{"compound": "Sc5YN6", "space_group": "P-3m1", "method": "r2SCAN", "elastic stiffness constant C33 [GPa]": 428.8, "elastic stiffness constant C44 [GPa]": 153.0, "Voigt-Reuss-Hill Poisson ratio ν_VRH": 0.193, "speed of sound (longitudinal, polycrystalline) [km s⁻¹]": 9.467, "aggregate shear-wave velocity V_S [km s⁻¹]": 5.839, "Debye temperature Θ_D from the average sound velocity [K]": 837.9}
{"compound": "magnesium silicon nitride", "space_group": "P3m1", "observed": "MgSiN2 (Pna21): Poisson's ratio 0.246 (powder), longitudinal speed of sound 10.33 km/s (polycrystal), transverse speed of sound 5.99 km/s (polycrystal), Debye temperature 900 K (polycrystal, from elastic constants)", "method": "PBEsol", "elastic stiffness constant C33 [GPa]": 323.9, "elastic stiffness constant C44 [GPa]": 58.00, "Voigt-Reuss-Hill Poisson ratio ν_VRH": 0.279, "speed of sound (longitudinal, polycrystalline) [km s⁻¹]": 9.351, "aggregate shear-wave velocity V_S [km s⁻¹]": 5.181, "Debye temperature Θ_D from the average sound velocity [K]": 775.7}
{"compound": "Lu10CuAu", "space_group": "I4/mmm", "method": "PBEsol", "elastic stiffness constant C33 [GPa]": 76.86, "elastic stiffness constant C44 [GPa]": 38.02, "Voigt-Reuss-Hill Poisson ratio ν_VRH": 0.260, "speed of sound (longitudinal, polycrystalline) [km s⁻¹]": 2.884, "aggregate shear-wave velocity V_S [km s⁻¹]": 1.643, "Debye temperature Θ_D from the average sound velocity [K]": 185.9}
{"compound": "TaGeP", "space_group": "P4/nmm", "method": "PBEsol", "elastic stiffness constant C33 [GPa]": 415.2, "elastic stiffness constant C44 [GPa]": 87.64, "Voigt-Reuss-Hill Poisson ratio ν_VRH": 0.241, "speed of sound (longitudinal, polycrystalline) [km s⁻¹]": 5.638, "aggregate shear-wave velocity V_S [km s⁻¹]": 3.292, "Debye temperature Θ_D from the average sound velocity [K]": 435.0}